Crystal & Symmetry & lab value & Method & Volume [Å³/atom] \\
\hline
KMg$_{4}$AsP$_{2}$ & P4/mmm, tetragonal & - & r2SCAN & 24.5 \\
Cs$_{2}$HfI$_{6}$ & Fm-3m, cubic & volume = 43.46 Å³/atom (diffraction) & r²SCAN+rVV10 & 43.1 \\
VRuB & P-62m, hexagonal & - & r2SCAN & 10.7 \\
CaNi$_{4}$Cu$_{8}$ & I4/mmm, tetragonal & - & r2SCAN & 12.5 \\
In4GaBi & Immm & - & r2SCAN & 27.4 \\
Ca$_{2}$Mg & P4/mmm, tetragonal & - & r2SCAN & 35.3 \\
Au$_{8}$GeSb$_{2}$ & C2/m, monoclinic & - & r2SCAN & 20.1 \\
Y$_{4}$Cu$_{2}$AuSb$_{8}$ & I-42m, tetragonal & - & r2SCAN & 24.5 \\
Na$_{9}$U$_{3}$Si$_{4}$O$_{20}$F$_{2}$ & P2/m, monoclinic & - & r²SCAN+U & 13.4 \\
CsK$_{2}$Mg$_{3}$H$_{9}$ & R-3m, rhombohedral & - & r2SCAN & 15.1 \\
EuScSb & I4/mmm, tetragonal & - & r²SCAN+rVV10 & 28.1 \\
YRuPtSi$_{2}$ & I-4m2, tetragonal & - & r2SCAN & 16.5 \\